Simulation summary

In experiments on SrHfO3 (Pnma), the band gap is 6.1 eV (film, spectroscopic ellipsometry). Calculations on SrHfO3 [P4/mbm] with vdW-DF-C09 yield a computed Eg^dir of 3.765 eV. Calculations on V6PN2 [P-31m] (+4.5% shear strain between [11-20] and [1-100]) with GGA-PBEsol yield an electronic DOS in a window of about ±0.2 eV centered on the Fermi energy of 0.739 states/eV per atom, an E_strain of 5.317 meV per atom and a shear stress of 3.097 GPa. With GGA-PBE, we obtain for Zn₂AsH [P4/mmm, #123] an electronic DOS in a window of about ±0.2 eV centered on the Fermi energy of 0.255 states/eV per atom, a ⟨vF⟩ of 8.543 10⁵ m/s, a G_VRH of 25.98 GPa, a polycrystalline Young's modulus (Hill) of 70.07 GPa, an elastic modulus C11 of 103.5 GPa and an elastic modulus C12 of 80.06 GPa. Calculations on MgZnIn4O8 [F-43m] with SevenNet-0+D3(BJ) (machine-learned potential) yield a ΔEf of -1.79 eV per atom. Calculations on InAlO₃ [P6₃/mmc, #194] with GGA-PBE (remark: without LO-TO splitting) yield a maximum zone-center phonon frequency (no LO-TO splitting) of 738 cm^-1. Calculations on Mg₃Cd₄HgSe₈ [Pm, #6] with LDA yield a ΔEf of -0.76 eV per atom. With GGA-PBE, we obtain for ordered TiSi₀.₅Ge₀.₅ [Pmmm, #47] (under biaxial strain of +3% in the (001) plane) an electronic DOS in a window of about ±0.2 eV centered on the Fermi energy of 0.586 states/eV per atom and a mean biaxial stress (tension positive) of 4.440 GPa. Experimentally, PbCl2 (Pnma) has a volume of 25.91 Å³/atom (diffraction). With PET-OMAD-S (machine-learned potential), we obtain for PbCl2 [Fm-3m] an average volume per atom of 27.7 A^3/atom. With PBE+D3, we obtain for InGaO₃ [Cm, #8] (+3% [010] uniaxial strain, lateral dimensions fixed) a harmonic mean of the directional hole effective masses of 3.124 m_e, an E_strain of 7.706 meV per atom and an axial stress under uniaxial loading (tensile positive) of 6.382 GPa. Calculations on ordered TaAs₀.₅P₀.₅ [Imm2, #44] (under biaxial strain of -3% in the (001) plane) with r²SCAN yield an average volume per atom of 16.1 A^3/atom. Calculations on ZrMoN₂ [C2/m, #12] with PET-MAD-S 1.6 (machine-learned potential) yield a softest optical mode frequency at q = 0 (negative if unstable) of 118.7 cm^-1. With GGA-PBE, we obtain for NaAgCl₂ [P3̄m1, #164] a ΔEf of -1.15 eV per atom. Calculations on lithium hexafluoroantimonate(V) [R3̄, #148] with PBE0@PBE yield a computed Eg^dir of 8.346 eV. Calculations on LuYNi₄Si₄ [C2/m, #12] (under biaxial strain of +1.5% in the (001) plane) with GGA-PBE yield an electronic DOS in a window of about ±0.2 eV centered on the Fermi energy of 0.624 states/eV per atom, an E_strain of 5.779 meV per atom and a mean biaxial stress (tension positive) of 3.891 GPa. Calculations on ordered Ge₀.₇₅Si₀.₂₅O₂ [Immm, #71] with GGA-PBEsol yield an average volume per atom of 9.3 A^3/atom. Calculations on Zn₃Al₂Ge₃N₈ [Cmm2, #35] (under biaxial strain of +1.5% in the (001) plane) with PET-OMAD-S (machine-learned potential) yield an average volume per atom of 11.4 A^3/atom. With GGA-PBEsol, we obtain for PdAg₃Cu₂Sn₂ [Pm, #6] (under biaxial strain of -0.5% in the (100) plane) an electronic DOS in a window of about ±0.2 eV centered on the Fermi energy of 0.303 states/eV per atom, an E_strain of 0.465 meV per atom and a mean biaxial stress (tension positive) of -0.750 GPa. With HSE06@PBE, we obtain for KLiSe2 [P63/mmc] a computed bandgap of 1.62 eV. Calculations on a two-dimensional crystal of ordered W₀.₅Mo₀.₅Te₂ (ε_biax = +2% in plane) with GGA-PBEsol (remark: doubtful) yield an electronic DOS in a window of about ±0.2 eV centered on the Fermi energy of 0.175 states/eV per atom. Calculations on Lu₃NiGa₅ [P6̄2m, #189] (uniaxially strained by -0.5% along [0001]) with MACE-MPA-0 (machine-learned potential) yield an E_strain of 0.159 meV per atom and an axial stress under uniaxial loading (tensile positive) of -0.557 GPa. Measurements on unstrained NiFe (P4/mmm) find a volume of 11.49 Å³/atom (diffraction). With EAM (force field), we obtain for NiFe [Fmmm, #69] (uniaxially strained by +2% along [100]) an average volume per atom of 11.3 A^3/atom. With PET-OMat-S (machine-learned potential), we obtain for KYIn₂Bi₂ [Pmm2, #25] (under 3 GPa) (remark: doubtful: it relaxed to a cell whose proportions differ from the given one's by over 8%) an average volume per atom of 29.2 A^3/atom. Calculations on TaCrN2 [P3m1] (spins alternating (0001) planes) with GGA-PBEsol yield a calculated density of 9.508 g/cm³ and an average nearest-neighbor distance of 1.909 angstrom. Calculations on SnSi4Ge5 [I-4m2] (-2.4% biaxial strain in the (001) plane) with GGA-PBEsol yield an E_strain of 11.54 meV per atom and a mean biaxial stress (tension positive) of -3.476 GPa.